First-principles data

Compound & Symmetry & System & Method & Volume [Å³/atom] & expt. \\
\hline
Al2NP & R3m & -4.5% biaxial strain in the (0001) plane & HSE & 13.9 & - \\
SrSe₂ & C2/c & - & HSE & 29.4 & - \\
Si₅C & Imm2 & at 3 GPa & GFN1-xTB (tight binding) & 17.3 & - \\
Cu₃GeS₄ & I-42m & - & GGA-PBEsol & 17.6 & Cu3GeS4 (C2/c): volume 28.57 Å³/atom (296 K, diffraction) \\
MgYPdRh & F-43m & - & LDA & 17.1 & - \\
CuWTi₂ & P4/mmm & - & GGA-PBEsol & 14.8 & - \\
Al₆AuCa & P4/mmm & - & HSE & 19.8 & - \\
K2NiF4-type Ca2SiO4 & I4/mmm & +2% biaxial strain in the (100) plane & rigid-ion Morse (force field) & 11.2 & unstrained Ca2SiO4 (P21/c): volume 14.02 Å³/atom (298 K, diffraction) \\